Calculated properties

* CuMnO2 in C2/m: Boltzmann equation in r2SCAN+U (remark: without scattering by spins) ratio of the best direction's lattice thermal conductivity to the worst's at 300 K by the Boltzmann equation in r2SCAN+U 3.05, lattice thermal conductivity in its worst direction at 300 K by the Boltzmann equation in r2SCAN+U 10.23 W/(m K), mean lattice thermal conductivity in r2SCAN+U at 300 K 23.4 W/(m K)
* Ba₂YGaTe₅ in Cmc2₁, #36: HSE computed least direct gap 1.15 eV; vs measured: band gap 1.08 eV (powder, diffuse reflectance)
* Na₄SnSe₄ in P-42₁c, #114: r2SCAN+rVV10 energy of formation -1.08 eV/atom
* In₂SbP in I-42d, #122: r2SCAN+rVV10 lattice thermal conductivity in its best direction at 300 K by the Boltzmann equation in r2SCAN 13.65 W/(m K)
* LaLuAl4 in R-3m: r2SCAN+rVV10 mean linear thermal expansion at 300 K in the full quasi-harmonic approximation by r2SCAN 11.8 10⁻⁶/K, share of the positive part of the expansion at 300 K that modes with a negative Grüneisen parameter cancel, by r2SCAN with dispersion forces 0.00 %
* Ca₂AlGe in Amm2, #38: r²SCAN spin polarisation of the current, negative for the minority spin 0.00 %, lowest plasma frequency of any direction 1.35 eV, highest plasma frequency of any direction 3.89 eV, resistivity times mean free path 38.0 10⁻¹⁶ Ω m², resistivity times mean free path, along the best axis 17.3 10⁻¹⁶ Ω m², resistivity times mean free path, along the worst axis 100.3 10⁻¹⁶ Ω m²
* Li₄V₃OF₁₁ in P1, #1, temperature: 300: Boltzmann equation in the hybrid HSE06 (remark: without scattering by spins, k-mesh untested) mean lattice thermal conductivity in HSE06 at 300 K 1.96 W/(m K), lattice thermal conductivity in its worst direction at 300 K by the Boltzmann equation in HSE06 1.62 W/(m K), ratio of the best direction's lattice thermal conductivity to the worst's at 300 K by the Boltzmann equation in HSE06 1.36
* Ti4V3 in R-3m: r²SCAN net moment 0.00 μB/atom
* (01-12)-oriented CaSnO₃ surface in R-3, #148: r²SCAN surface energy 1.14 J/m2
* Ce6HoO12 in R-3: r²SCAN bulk modulus 152 GPa
* maleevite (BaSi₂B₂O₈): HSE computed least direct gap 7.55 eV, computed band gap with spin-orbit coupling 7.53 eV
* Ca₅As₃ in P6₃/mcm, #193: r2SCAN+rVV10 density 3.40 g/cm³, energy above competing phases -29 meV/atom, cohesive energy 3.86 eV/atom, states at Fermi level 0.06 per eV per atom; vs measured: density 3.42 g/cm³ (Mn5Si3 type, X-ray density, X-ray diffraction)